HSE06 hybrid DFT run on Lu2O2S [#164] finished: computed band gap = 4.1 eV [experiment: optical gap 4.48 eV (at an unstated temperature, by diffuse reflectance, on a powder)]
r2SCAN meta-GGA run on Mn3AlO6 [#33] finished: magnetic moment = 1.2 Bohr magnetons per atom
r2SCAN meta-GGA run on CsRbTe [#62] finished: ΔEf = -1.2 eV per atom
r2SCAN meta-GGA run on Os2B [#194], treated as non-magnetic finished: D_calc = 18.69 g/cm³, E_coh = 7.60 eV per atom, total density of states (TDOS) at EF = 0.40 per eV per atom
r2SCAN meta-GGA run on Y2Rh3Ge [#166] finished: compression modulus = 148 GPa
r²SCAN+U run on Fe2BTe4O12 [#24] finished: D_calc = 4.62 g/cm³
DFT (PBE) run on SbOF [#198] finished: magnetic moment = 0.0 Bohr magnetons per atom
HSE06 hybrid DFT run on LaTiSbO6 [P312] finished: computed band gap = 4.7 eV